Within TPSS, rhombohedral NaLi₂Rh₃Se₆ [R3̄, no. 148] (fixed NaLi₂Rh₃S₆ cell) is found to have a computed smallest direct gap of 0.688 eV.
Experiment gives unstrained SrTiO3 (cubic perovskite, Pm-3m) a smallest direct gap of 3.75 eV. cubic SrTiO₃ [Pm3̄m, no. 221] (under biaxial strain of +2.4% in the (111) plane, other dimensions fixed) was studied in GW (G0W0 from r2SCAN), where its computed smallest direct gap equals 3.581 eV.
Within GW (G0W0 from HSE06), MgCdZn4O6 [P3m1] is found to have a computed smallest direct gap of 2.239 eV.
monoclinic HgPbZn₂S₃Se [Cm, no. 8] was studied in RS-DDH, where its computed smallest direct gap equals 2.213 eV.
Within hybrid DFT (HSE06), monoclinic Na₂Se₅ [C2/m, no. 12] is found to have a computed smallest direct gap of 1.610 eV and a median energy of the optical transitions of 3.555 eV.
monoclinic Pb₃Te₂Br₂ [C2/m, no. 12] was studied in hybrid DFT (HSE06), where its computed smallest direct gap equals 1.622 eV and its median energy of the optical transitions equals 3.542 eV.
Experiment gives BaTiO3 (Pm-3m) at ambient pressure a band gap of 3.41 eV (thermal gap from high-temperature equilibrium conductivity (above 600 C), conductivity minimum vs PO2). cubic BaTiO3 [Pm-3m] (at 16 GPa) was studied in DFT (LDA), where its computed smallest direct gap equals 1.902 eV.
In experiments on unstrained In0.5Ga0.5P (alloy, F-43m), the band gap is 1.9 eV (295 K). Within AM05, trigonal ordered In₀.₅Ga₀.₅P [P3m1, no. 156] ((0001) in-plane biaxial strain of -0.75%) is found to have a computed smallest direct gap of 0.685 eV.
monoclinic In₄GaP₃As₂ [Cm, no. 8] was studied in hybrid DFT (HSE06), where its computed smallest direct gap equals 1.146 eV.
monoclinic ordered Al₀.₅Ga₀.₅Te [Cm, no. 8] ((001) in-plane biaxial strain of +1.5%) was studied in rVV10, where its computed smallest direct gap equals 0.251 eV.
Within HSE06+D3(BJ), In2TeSe [P-3m1] is found to have a computed smallest direct gap of 0.919 eV.
Within hybrid DFT (HSE06), cubic Cs₂PdF₆ [Fm3̄m, no. 225] (fixed Fr₂PdF₆ cell) is found to have a computed smallest direct gap of 4.771 eV, a shear modulus (Hill average) of 5.38 GPa, a Young's modulus (Hill average) of 13.82 GPa, an elastic constant C11 of 18.96 GPa, an elastic constant C12 of 6.63 GPa and an elastic constant C44 of 4.91 GPa.